SnSi7 in P-4m2 (-1% biaxial strain in the (001) plane) was studied in GFN1-xTB (tight binding), where its mean atomic volume equals 22.8 Å³/atom.
Ti₂N in R3̄m was studied in SOGGA (remark: without LO-TO splitting), where its highest Γ-point phonon frequency equals 644 cm-1.
Experiment gives Ni3In (P63/mmc) a formation enthalpy of -46.93 kJ/mol (298.15 K, experimental value quoted from Schmid). Ni₃In in I4/mmm was studied in PET-OMat-S (machine-learned potential), where its E_form equals -0.05 eV atom⁻¹.
pyrite-type PtN₂ ([001] axis strained uniaxially by -1.5%) was studied in r²SCAN, where its minimum optical phonon frequency ω_min at the Γ point (imaginary modes negative) equals 181.8 cm-1, its average electronic part of the relative permittivity equals 17.26 and its directionally averaged long-wavelength refractive index equals 4.154.